Simulation summary

MACE-MPA-0 (machine-learned potential) run on copper nitride (Cu3N) [#221] (remark: without LO-TO splitting) finished: maximum zone-center phonon frequency (no LO-TO splitting) = 588 1/cm [experiment: Cu3N (cubic anti-ReO3, Pm-3m): highest zone-centre phonon = 629.1 cm⁻¹ (film, FTIR reflectivity and transmissivity)]
HSE run on Ga2Mn2Ge [#164] (remark: doubtful; without LO-TO splitting) finished: maximum zone-center phonon frequency (no LO-TO splitting) = 221 1/cm
r²SCAN run on In3BN4 [#215] (remark: without LO-TO splitting) finished: maximum zone-center phonon frequency (no LO-TO splitting) = 689 1/cm
SevenNet-l3i5 (machine-learned potential) run on Pd3Pt2 [#139] (remark: without LO-TO splitting) finished: maximum zone-center phonon frequency (no LO-TO splitting) = 171 1/cm
optB88-vdW run on KH2I [Pmmn] (remark: without LO-TO splitting) finished: maximum zone-center phonon frequency (no LO-TO splitting) = 4291 1/cm
HSE run on TaGaSe4 [#13] (remark: without LO-TO splitting) finished: maximum zone-center phonon frequency (no LO-TO splitting) = 281 1/cm
r²SCAN run on cadmium selenide (CdSe) [#11], external pressure of 1.5 GPa (remark: without LO-TO splitting) finished: maximum zone-center phonon frequency (no LO-TO splitting) = 236 1/cm
SevenNet-0 (machine-learned potential) run on ReK2RbO4 [#82], -1.6% equibiaxial strain in (001) (remark: without LO-TO splitting) finished: maximum zone-center phonon frequency (no LO-TO splitting) = 764 1/cm
r²SCAN run on GaHg2AgO4 [#121] (remark: without LO-TO splitting) finished: maximum zone-center phonon frequency (no LO-TO splitting) = 628 1/cm
r²SCAN run on Fe4LaCa3C4 [#107], -0.5% equibiaxial strain in (100) (remark: without LO-TO splitting) finished: maximum zone-center phonon frequency (no LO-TO splitting) = 636 1/cm
MACE-MPA-0 (machine-learned potential) run on SnAu4Sb [#99] (remark: without LO-TO splitting) finished: maximum zone-center phonon frequency (no LO-TO splitting) = 112 1/cm
PET-OMat-S (machine-learned potential) run on Al3AgY4 [#139] (remark: without LO-TO splitting) finished: maximum zone-center phonon frequency (no LO-TO splitting) = 258 1/cm
HISS run on In5Al2P4As3 [R3m] (remark: without LO-TO splitting) finished: maximum zone-center phonon frequency (no LO-TO splitting) = 453 1/cm
GFN1-xTB (tight binding) run on Ag2PbBr4 [C2/m], +1.5% biaxial strain in the (010) plane, other dimensions held (remark: doubtful: it relaxed to a cell whose proportions differ from the given one's by over 8%; without LO-TO splitting) finished: maximum zone-center phonon frequency (no LO-TO splitting) = 174 1/cm
HSE run on LiLuNiSn [F-43m] (remark: without LO-TO splitting) finished: maximum zone-center phonon frequency (no LO-TO splitting) = 381 1/cm
GGA-PBEsol run on RhCo [#38], with the lattice vectors of FeCo (remark: without LO-TO splitting) finished: maximum zone-center phonon frequency (no LO-TO splitting) = 408 1/cm
PET-OMat-S (machine-learned potential) run on Sr4GeS5 [#79], external pressure of 2 GPa (remark: without LO-TO splitting) finished: maximum zone-center phonon frequency (no LO-TO splitting) = 250 1/cm
DFT-LDA run on wurtzite InAs [P63mc], +1.6% uniaxial strain along [0001] (remark: without LO-TO splitting) finished: maximum zone-center phonon frequency (no LO-TO splitting) = 216 1/cm [experiment: InAs (P63mc): highest zone-centre phonon = 217.2 cm⁻¹ (nanostructure, 78 K, Raman scattering)]
GGA-PBEsol run on Hf2ZrWN4 [P3m1] (remark: without LO-TO splitting) finished: maximum zone-center phonon frequency (no LO-TO splitting) = 618 1/cm
HSE12+SOC run on GaPtCa2N [#123] (remark: without LO-TO splitting) finished: maximum zone-center phonon frequency (no LO-TO splitting) = 666 1/cm
r²SCAN+rVV10 run on Ni5PTe2 [#139] (remark: without LO-TO splitting) finished: maximum zone-center phonon frequency (no LO-TO splitting) = 322 1/cm
PET-OMat-S (machine-learned potential) run on GaAl3N2As2 [P3m1], on the lattice of GaAl3N2P2 (remark: without LO-TO splitting) finished: maximum zone-center phonon frequency (no LO-TO splitting) = 704 1/cm
PET-MAD-S 1.6 (machine-learned potential) run on CuLa4Mg [#123] (remark: doubtful: it relaxed to a cell whose proportions differ from the given one's by over 8%; without LO-TO splitting) finished: maximum zone-center phonon frequency (no LO-TO splitting) = 190 1/cm
GFN1-xTB (tight binding) run on ordered Ge0.625Si0.375 [#6], +2.4% equibiaxial strain in (001) (remark: without LO-TO splitting) finished: maximum zone-center phonon frequency (no LO-TO splitting) = 318 1/cm